First-principles data

With mBEEF, we obtain for a tetragonal SrNi4In2(1 0 1) slab (space group #140) (film thickness 8.3 Å) an electronic density of states near the Fermi level (within about 0.2 eV) of 0.772 states/eV per atom.
Calculations on tetragonal LiZn2AlO4 (space group #121) with PBE0 yield a calculated maximum bandgap in the neighbourhood of the Fermi energy of 5.070 eV and a calculated HOMO-LUMO gap of 5.070 eV.
With MACE-MPA-0 (machine-learned potential), we obtain for hexagonal SrHOI (space group #186) a formation energy of -2.01 eV/atom.
Calculations on the neutral v_Cu defect (next to 4 Ag and 8 Cu) in tetragonal PtAgCu6 (space group #123) (supercell of 32 atoms) with DFT-PBEsol yield an electronic density of states near the Fermi level (within about 0.4 eV) of 0.305 states/eV per atom.
With PBEsol+DMFT, we obtain for the In_Fe defect in B2 CoFe (space group #221) (site fraction 1/16) a max. long-lived d moment (PM state) of 2.376 Bohr magnetons and a largest instantaneous d-electron local moment of 2.650 Bohr magnetons.
Calculations on orthorhombic WMoIrAg (space group #25) with MACE-MPA-0 (machine-learned potential) yield a formation energy of 0.18 eV/atom.
Calculations on tetragonal ThOPo (space group #129) with rVV10 (remark: without LO-TO splitting) yield a top zone-centre optical mode of 411 cm-1.
With DD-RSH-CAM, we obtain for the neutral v_In defect (next to 1 In, 2 S and 1 Se) in monoclinic In3GaSeS3 (space group #6) (supercell of 32 atoms) a calculated maximum bandgap in the neighbourhood of the Fermi energy of 1.308 eV, a calculated HOMO-LUMO gap of 1.308 eV, a total spin moment per cell of 1 Bohr magnetons and a highest spin magnetic moment among all atomic sites of 0.465 Bohr magnetons.
Calculations on tetragonal Ag4Al5 (space group #139) with PET-OMat-S (machine-learned potential) yield a frequency of the lowest Γ-point optical mode (negative values denote imaginary frequencies) of 45.89 cm-1.
With DFT (LDA), we obtain for Fe substituting for Ni in MgNiSi3 (space group C2/m) (1 in 10) an electronic density of states near the Fermi level (within about 0.4 eV) of 0.278 states/eV per atom.
With DFT (r2SCAN), we obtain for orthorhombic Eu2OI2 (space group #72) a highest spin magnetic moment among all atomic sites of 6.781 Bohr magnetons.
Calculations on a neutral Sb vacancy (site 3 of 5) in Sb10Se3 (space group R-3m) (52-atom cell) with HSE06+D3(BJ) yield an electronic density of states near the Fermi level (within about 0.4 eV) of 0.175 states/eV per atom.
With SCAN+rVV10, we obtain for a tetragonal NiCuTe(0 0 1) slab (space group #129) (film thickness 5.8 Å) (remark: doubtful: the k-mesh, or the interpolation on it, may be too coarse) an electronic density of states near the Fermi level (within about 0.2 eV) of 0.823 states/eV per atom.
Calculations on trigonal Hf4SnS3Se7 (space group #156) with PBE0 yield a calculated maximum bandgap in the neighbourhood of the Fermi energy of 1.591 eV and a calculated HOMO-LUMO gap of 1.591 eV.
Calculations on the (001) surface of Ba3Sr (space group Cmcm) (3.4 Å film) with DFT-PBEsol yield an electronic density of states near the Fermi level (within about 0.2 eV) of 3.319 states/eV per atom.
With DFT (LDA), we obtain for the neutral v_Se defect in a sheet of ZrSeTe (supercell of 36 atoms) (remark: doubtful) a work function of 5.06 eV.
Calculations on Zn substituting for Al (4-fold site) in CaAl2SiO6 (space group Cc) (1 in 8) with hybrid DFT (HSE06) yield a cell parameter a of 9.777 Å, a b of 8.617 Å, a unit-cell parameter c of 5.297 Å, a doped-site bond distance d_avg, averaged over the 4 nearest neighbours of 1.901 Å and a volumetric strain based on volume per atom of 1.620 %.
Calculations on the Sb_Se defect (next to 3 Zr) in trigonal ZrSn3S6Se2 (space group #156) (site fraction 1/6) with rVV10 (remark: doubtful: the moment doesn't fit the electron count, so bands are partly filled on this k-mesh) yield a total spin moment per cell of 0.750 Bohr magnetons and a highest spin magnetic moment among all atomic sites of 0.213 Bohr magnetons.
Calculations on a trigonal In3AlN3P(11-20) slab (space group #156) (film thickness 5.3 Å) with HSE12 yield a calculated lowest direct band-gap energy E_dir of 1.854 eV.
In experiments on undoped LiO (P63/mmc), the optical gap is 3.0 eV (powder, 295 K, UV/Vis diffuse reflectance). Calculations on the K_Li defect (site 2 of 2) in Föppl-structure lithium peroxide (site fraction 1/16) with DFT-PBEsol yield a calculated maximum bandgap in the neighbourhood of the Fermi energy of 1.986 eV and a calculated HOMO-LUMO gap of 1.986 eV.
Calculations on the neutral v_Cu defect in tetragonal Rh3Cu (space group #139) (supercell of 32 atoms, under copper-rich conditions) with hybrid DFT (HSE06) (remark: doubtful: it includes the strain energy of another functional's geometry) yield an E_form of 1.75 eV.
Calculations on triclinic Cs2Fe2TeI7 (space group #1) (near pair) with DFT (r2SCAN) (remark: not the ground state; doubtful: it includes the strain energy of another functional's geometry) yield an E(pair) − E(isolated defects) of -1.219 eV.
With r²SCAN+rVV10, we obtain for triclinic Fe2SiGe7As3P5 (space group #1) (remark: doubtful: it includes the strain energy of another functional's geometry) an alloy formation enthalpy from the P1 parent compounds Fe2Si8As3P5 and Fe2Ge8As3P5 of 6.544 meV atom⁻¹.
With optB88-vdW, we obtain for a rhombohedral RhPt2Al4(10-11) slab (space group #166) (film thickness 10.8 Å) an electronic density of states near the Fermi level (within about 0.2 eV) of 0.183 states/eV per atom.
Calculations on a (100)-oriented film of CaIrP (ca. 8 Å thick, in the ordered crystal's own setting, outermost Ca sites occupied by Sr) with hybrid DFT (HSE06) yield a calculated bandgap energy of 0.00 eV.
Calculations on a neutral La vacancy (site 2 of 4) in La9AlSn2 (space group P4/mmm) (24-atom cell, from the pure elements) with hybrid DFT (HSE06) (remark: doubtful: it includes the strain energy of another functional's geometry) yield an E_form of 1.19 eV.
With hybrid DFT (HSE06), we obtain for Se substituting for S in CuHfNS (space group R-3m) (1 in 8) a calculated maximum bandgap in the neighbourhood of the Fermi energy of 1.758 eV and a calculated HOMO-LUMO gap of 1.758 eV.
With SevenNet-l3i5 (machine-learned potential), we obtain for Ta3Nb4 (space group I4/mmm) an atomic volume of 18.3 Å3/atom.
With MACE-MPA-0 (machine-learned potential), we obtain for a monoclinic Ti6CoCu5(0 0 1) slab (space group #12) (film thickness 6.3 Å) a surface energy γ of 1.63 J/m^2.
When YBiO3 (defective fluorite-type cubic, Fm-3m) is measured, the smallest direct gap is 3.6 eV (film, spectroscopic ellipsometry and optical transmission). With RS-DDH, we obtain for YBiO3 (space group R3c) a calculated maximum bandgap in the neighbourhood of the Fermi energy of 4.787 eV and a calculated HOMO-LUMO gap of 4.787 eV.
Calculations on Ge substituting for As in CaMgAsO4F (space group C2/c) (1 in 4) with DFT (LDA) yield a total spin moment per cell of 1 Bohr magnetons and a highest spin magnetic moment among all atomic sites of 0.375 Bohr magnetons.
With PET-MAD-S 1.6+D3(BJ) (machine-learned potential), we obtain for triclinic ZnCdSn2As3Sb (space group #1) an atomic volume of 27.8 Å3/atom.